PBE run on TmMn4P2 (P42/mnm) finished: formation enthalpy = -0.7 eV per atom
rSCAN run on Ta4HfNbC2N4 (P3m1) (remark: doubtful: it includes the strain energy of another functional's geometry) finished: formation enthalpy = -1.0 eV per atom
r2SCAN run on O₆PtSr₂Te (#87) (remark: doubtful: it includes the strain energy of another functional's geometry) finished: formation enthalpy = -1.8 eV per atom
WC run on HgZnSe2 (P63mc) (remark: doubtful: it includes the strain energy of another functional's geometry) finished: formation enthalpy = -0.4 eV per atom
r2SCAN run on δ-NNb (remark: doubtful: it includes the strain energy of another functional's geometry) finished: formation enthalpy = -1.1 eV per atom; vs lab value: NNb (hexagonal): formation enthalpy = -56.8 kcal/mol, or -1.23 eV/atom
PBEsol run on Ni₂SiTeY₂ (#160) finished: formation enthalpy = -0.9 eV per atom
MACE-MPA-0 (machine-learned potential) run on ordered Zr₀.₄Ti₀.₆N (#12) finished: formation enthalpy = -1.7 eV per atom
SevenNet-l3i5 (machine-learned potential) run on Ti2Rh5Ni2Al5 (P4mm) finished: formation enthalpy = -0.9 eV per atom
PBE run on CoIrMnSi (#216) finished: formation enthalpy = -0.5 eV per atom
AM05 run on AgCu (#221) finished: formation enthalpy = 0.1 eV per atom
LDA run on TiVO3 (R3c) (remark: not the ground state) finished: formation enthalpy = -3.0 eV per atom
PET-MAD-S 1.6 (machine-learned potential) run on Pb₃Se₄Sn₂Te (#107) finished: formation enthalpy = -0.5 eV per atom
PET-OMAD-S (machine-learned potential) run on In2AlNSb2 (I-4m2) finished: formation enthalpy = 0.1 eV per atom
PBEsol run on ordered In₀.₅Ga₀.₂₅Al₀.₂₅P (#156) finished: formation enthalpy = -0.3 eV per atom
r2SCAN run on MnSiY (#129) (remark: doubtful: it includes the strain energy of another functional's geometry) finished: formation enthalpy = -0.6 eV per atom
r2SCAN run on AsMg₂PSr (#99) finished: formation enthalpy = -1.0 eV per atom
PET-OMat-S (machine-learned potential) run on Al₂Cd₃Pd₃ (#25) finished: formation enthalpy = -0.3 eV per atom
PBE+D2 run on ordered Sn₀.₃₇₅Ge₀.₆₂₅Se₀.₈₇₅Te₀.₁₂₅ (#6) (remark: doubtful: it includes the strain energy of another functional's geometry) finished: formation enthalpy = -0.3 eV per atom
MACE-MPA-0 (machine-learned potential) run on pyrochlore Bi₂O₇Sn₂ finished: formation enthalpy = -1.7 eV per atom
r2SCAN run on ordered Ge₀.₅Sn₂.₅N₄ (#6) finished: formation enthalpy = 0.2 eV per atom
PBE+D3(BJ) run on ordered ReSe₁.₅Te₀.₅ (#156) finished: formation enthalpy = 0.0 eV per atom
PBE+D3(BJ) run on MoReS₂Se₂ (#160) finished: formation enthalpy = -0.5 eV per atom
PET-OMat-S (machine-learned potential) run on Cu₂NiSn (#38) finished: formation enthalpy = -0.1 eV per atom; vs lab value: Cu2NiSn (alloy, Fm-3m): formation enthalpy = -56.39 kJ/mol, or -0.1461 eV/atom (298 K, tin solution drop calorimetry)
PBE+D3(BJ) run on Re₂Te₈TiW (#6) finished: formation enthalpy = -0.2 eV per atom